First-principles data

formula; space group; system; measured; method; remark; result
CaAg2Ga; R-3m; (10-10) surface, 3.9 Å film; -; HISS; doubtful: it includes the strain energy of another functional's geometry; E_surf 0.84 J/m2
orthorhombic S4SnV; Pmn21; -; -; optB86b-vdW; -; computed VBM–CBM gap 0.00 eV
trigonal S2Se2TaW; P3m1; neutral tantalum vacancy (VTa), 24-atom cell, from the pure elements; -; r2SCAN+rVV10; doubtful: it includes the strain energy of another functional's geometry; E_form 4.29 eV
rhombohedral NPdTi2; R-3m; -; -; MACE-MPA-0 (machine-learned potential); -; "second-order elastic constant C44 48.81 GPa; Poisson's ratio (Hill) 0.316; polycrystalline longitudinal sound velocity 5.834 km/s; polycrystalline transverse sound velocity 3.025 km/s; Debye temperature from elastic wave velocities 429.7 K"
BaH2SiP4O14; P-1; N substituting for O (site 5 of 7), 3.57% N; -; r²SCAN; doubtful: the result may have an error that comes from the set-up or the analysis; maximum site-projected spin moment 0.301 Bohr magnetons
F6K2NaZn; -; (110) thin film, about 9 Å thick; -; HSE06; -; average DOS within approximately ±0.2 eV of the Fermi level 0.573 states/eV per atom
orthorhombic Ge6MoTi2; C222; (001) surface plane, 6.7 Å film; -; r²SCAN; -; work function φ 4.12 eV
monoclinic Cl6K2Pu; C2/m; -; -; PBEsol+SOC; -; computed VBM–CBM gap 0.27 eV
tetragonal CaCu2GeS4; I-42m; (100) surface plane, 14.5 Å film; -; PBEsol; -; E_vac − E_VBM 5.04 eV
TiWRu3Co3; P4mm; neutral Ti vacancy, 32-atom cell; -; optPBE-vdW; -; average DOS within approximately ±0.4 eV of the Fermi level 1.225 states/eV per atom
monoclinic Mo2ReS4Se2; Cm; atomically thin sheet, 1 layer; -; optB88-vdW; -; average DOS within approximately ±0.2 eV of the Fermi level 0.538 states/eV per atom
trigonal BaCoO6Os; P312; -; -; PBEsol; without LO-TO splitting; top zone-centre optical mode 746 cm^-1
tetragonal CoHfInTi; P4mm; -; -; vdW-DF2; doubtful: it includes the strain energy of another functional's geometry; formation energy per atom -0.07 eV atom⁻¹
monoclinic As7BiSe12; Pm; -; -; r²SCAN; doubtful: the cell and its end members may not have kept one structure; mixing enthalpy with respect to Pnma Bi2Se3 and Pnma As2Se3 10.94 meV atom⁻¹
tetragonal AgPt6Zr; P4/mmm; neutral platinum-on-silver antisite (PtAg), 32-atom cell, from the pure elements; -; r²SCAN; -; E_form 0.06 eV
tetragonal SbTeY2; P4/mmm; substitutional bismuth on the antimony site (BiSb), 1 in 8; -; r2SCAN+SOC; doubtful; average DOS within approximately ±0.4 eV of the Fermi level 0.362 states/eV per atom
tetragonal BC2LaY; I4mm; (100) surface plane, 11.2 Å film; -; HSE06; doubtful: the cells may differ in a second way, such as a distortion that only some of them made, so their differences needn't come from the stated change; work function φ 3.68 eV
trigonal CHf2N4; P-3m1; substitutional bismuth on the hafnium site (BiHf), 1 in 8; -; HSE06; -; "computed width of the largest electronic gap close to EF 2.231 eV; computed E_gap (HOMO-LUMO) 0.496 eV; total spin magnetic moment of the cell 1 Bohr magnetons; maximum site-projected spin moment 0.172 Bohr magnetons"
trigonal ordered Rb0.5K0.5AgTe; P-3m1; (11-20) surface plane, 9.5 Å film; -; WC; -; computed VBM–CBM gap 1.67 eV
monoclinic Al2AsInN2; Cm; -; -; HSE03; -; average DOS within approximately ±0.4 eV of the Fermi level 0.039 states/eV per atom
vacancy-ordered double perovskite Br6Cs2Sn; -; -; -; r2SCAN+D3(BJ); -; computed minimum direct band gap 1.818 eV
Y6PtIn2; P-62m; Ge substituting for In, 1 in 6; -; r²SCAN; -; substitution energy -0.57 eV
trigonal AlCo4W; P-3m1; -; -; PBEsol; -; "lattice constant a 4.620 Å; c 7.468 Å"
ScAs; Cmcm; -; -; r²SCAN; -; "lattice constant a 3.868 Å; lattice parameter b 6.696 Å; c 12.92 Å; ρ 4.759 g/cm³; average nearest-neighbor distance ⟨dNN⟩ 2.743 Å; mean Sc–neighbor distance (6 nearest neighbors) 2.756 Å"
tetragonal AgAuZr2; I4/mmm; (100) surface plane, 8.5 Å film; -; HSE06; -; computed VBM–CBM gap 0.00 eV
orthorhombic NbO3Sr; Pnma; -; volume = 13.07 Å³/atom (diffraction); SevenNet-0 (machine-learned potential); -; volume per atom 13.6 Å3/atom
tetragonal AgAuScY; P4mm; (110) surface plane, 7.3 Å film; -; PBEsol; -; average DOS within approximately ±0.2 eV of the Fermi level 0.946 states/eV per atom
cubic F6HfMn; Fm-3m; substitutional niobium on the hafnium site (NbHf), 1 in 4; -; HSE06; -; "computed width of the largest electronic gap close to EF 2.077 eV; computed E_gap (HOMO-LUMO) 2.053 eV; total spin magnetic moment of the cell 21 Bohr magnetons; maximum site-projected spin moment 4.665 Bohr magnetons"
Sr4Sb2N; I4/mmm; (100) surface, 12.6 Å film; -; PBEsol; -; average DOS within approximately ±0.2 eV of the Fermi level 0.726 states/eV per atom
monoclinic ordered CdS0.4Se0.6; C2; (100) surface plane, 14.2 Å film; -; LDA; doubtful: it includes the strain energy of another functional's geometry; E_surf 0.79 J/m2
Ca2CuPd2; -; (100) thin film, about 7 Å thick (on the ordered crystal's own axes); -; mBEEF; -; computed VBM–CBM gap 0.00 eV
cubic Al12Ti; Im-3; -; -; PET-OMat-S (machine-learned potential); -; formation energy per atom -0.09 eV atom⁻¹